* In4TeSeS2 (space group #156), sulfur-site bromine (BrS) (site 2 of 2), 1 in every 8 substituted: PBE+D3(BJ) calculated maximum bandgap in the neighbourhood of the Fermi energy 0.304 eV, calculated energy gap between occupied and unoccupied states 0.000 eV
* C5Si (space group #156), neutral native carbon interstitial (C_i), in-plane biaxial strain of +0.75%, (0001) orientation (pseudocubic {111}), 54-atom simulation cell: DFT-PBEsol calculated maximum bandgap in the neighbourhood of the Fermi energy 0.755 eV, calculated energy gap between occupied and unoccupied states 0.000 eV
* Al2PAs (space group Pm): r2SCAN0 calculated maximum bandgap in the neighbourhood of the Fermi energy 2.984 eV, calculated energy gap between occupied and unoccupied states 2.984 eV
* indium oxybromide (space group #59), indium-site cadmium (CdIn), 1 in every 8 substituted: r2SCAN+rVV10 calculated maximum bandgap in the neighbourhood of the Fermi energy 2.489 eV, calculated energy gap between occupied and unoccupied states 0.000 eV
* lithium sulfide (space group #139), -1% biaxial strain in the (001) plane: HSE06+D3(BJ) calculated maximum bandgap in the neighbourhood of the Fermi energy 4.273 eV, calculated energy gap between occupied and unoccupied states 4.273 eV
* ZrTi3O8 (space group Pm), neutral O vacancy (site 8 of 8), 24-atom cell: DFT-r2SCAN calculated maximum bandgap in the neighbourhood of the Fermi energy 2.490 eV, calculated energy gap between occupied and unoccupied states 0.818 eV
* GeSi2N4 (space group P21/m), neutral N vacancy (site 1 of 4), 28-atom cell: DFT-PBEsol (remark: doubtful: the moment doesn't fit the electron count, so bands are partly filled on this k-mesh) calculated maximum bandgap in the neighbourhood of the Fermi energy 1.328 eV, calculated energy gap between occupied and unoccupied states 0.000 eV
* Cd5ZnSeTe5 (space group #156), tellurium-site arsenic (AsTe) (site 4 of 5), 1 in every 15 substituted: DFT-r2SCAN (remark: doubtful) calculated maximum bandgap in the neighbourhood of the Fermi energy 0.776 eV
* BaSrTi2O6 (space group Amm2): DFT-HSE06 calculated maximum bandgap in the neighbourhood of the Fermi energy 3.325 eV, calculated energy gap between occupied and unoccupied states 3.325 eV [measured: Ba0.5Sr0.5TiO3 (alloy, Pm-3m): optical gap 3.96 eV (film)]
* MgZn3O4 (space group #166), oxygen-site nitrogen (NO) (next to 6 Zn), 1 in every 16 substituted: HSEsol (remark: doubtful) calculated maximum bandgap in the neighbourhood of the Fermi energy 1.726 eV, total spin magnetic moment of the cell 1 μ_B, largest atomic spin magnetic moment 0.530 μ_B [measured: Mg0.25Zn0.75O (alloy, wurtzite, P63mc): band gap 3.8 eV (film, 300 K, optical absorption)]
* Zn2SeS (space group P3m1), Fe substituting for Zn (next to 3 S and 1 Se), 1 in 16: r2SCAN+rVV10 calculated maximum bandgap in the neighbourhood of the Fermi energy 1.001 eV, calculated energy gap between occupied and unoccupied states 0.000 eV
* Pb5SeTe4 (space group #139): DFT-PBEsol calculated maximum bandgap in the neighbourhood of the Fermi energy 0.389 eV, calculated energy gap between occupied and unoccupied states 0.389 eV
* HfSn3O8 (space group C222): DFT-r2SCAN calculated maximum bandgap in the neighbourhood of the Fermi energy 3.168 eV, calculated energy gap between occupied and unoccupied states 3.168 eV
* aluminum sulfide (space group #167): r2SCAN0 calculated maximum bandgap in the neighbourhood of the Fermi energy 4.436 eV, calculated energy gap between occupied and unoccupied states 4.436 eV [measured: Al2S3 (wurtzite): band gap 4.1 eV (298 K)]
* ScInO3 (space group #194), neutral indium vacancy defect (VIn), simulation box of 30 atoms: DFT-HSE06 calculated maximum bandgap in the neighbourhood of the Fermi energy 3.132 eV, calculated energy gap between occupied and unoccupied states 0.000 eV, total spin magnetic moment of the cell 3 μ_B, largest atomic spin magnetic moment 0.303 μ_B
* Sc2InGaO6 (space group R3), neutral Sc vacancy (site 2 of 2), 40-atom cell: DFT-HSE06 calculated maximum bandgap in the neighbourhood of the Fermi energy 2.488 eV, calculated energy gap between occupied and unoccupied states 1.662 eV, total spin magnetic moment of the cell 3 μ_B, largest atomic spin magnetic moment 0.665 μ_B
* cadmium thiogallate (space group #227): AM05 calculated maximum bandgap in the neighbourhood of the Fermi energy 1.358 eV, calculated energy gap between occupied and unoccupied states 1.358 eV [measured: CdGa2S4 (I-4): band gap 3.4 eV (indirect, optical absorption)]
* AlNbO4 (space group Pbcn): DFT-r2SCAN calculated maximum bandgap in the neighbourhood of the Fermi energy 3.204 eV, calculated energy gap between occupied and unoccupied states 3.204 eV
* SbSeI (space group P21/c), S substituting for Se, 1 in 12: HSEsol calculated maximum bandgap in the neighbourhood of the Fermi energy 1.893 eV, calculated energy gap between occupied and unoccupied states 1.893 eV [measured: undoped SbSeI (Pnma): band gap 1.7 eV (powder, diffuse reflectance)]
* Ba2CuO2Cl (space group #166): DFT-PBEsol calculated maximum bandgap in the neighbourhood of the Fermi energy 2.272 eV, calculated energy gap between occupied and unoccupied states 2.272 eV
* CsRbB2C14 (space group Cm), neutral B vacancy, 36-atom cell: DFT-PBEsol calculated maximum bandgap in the neighbourhood of the Fermi energy 1.038 eV, calculated energy gap between occupied and unoccupied states 1.038 eV
* CdZn4SSe4 (space group #8), zinc-site antimony (SbZn) (site 1 of 4), 1 in every 12 substituted: RPBE+D3 calculated maximum bandgap in the neighbourhood of the Fermi energy 0.776 eV, calculated energy gap between occupied and unoccupied states 0.357 eV
* Na3AuS2 (space group #167): DFT-HSE06 calculated maximum bandgap in the neighbourhood of the Fermi energy 3.541 eV, calculated energy gap between occupied and unoccupied states 3.541 eV
* Al4SeS3 (space group #156): HSE06@PBE calculated maximum bandgap in the neighbourhood of the Fermi energy 2.012 eV, calculated energy gap between occupied and unoccupied states 2.012 eV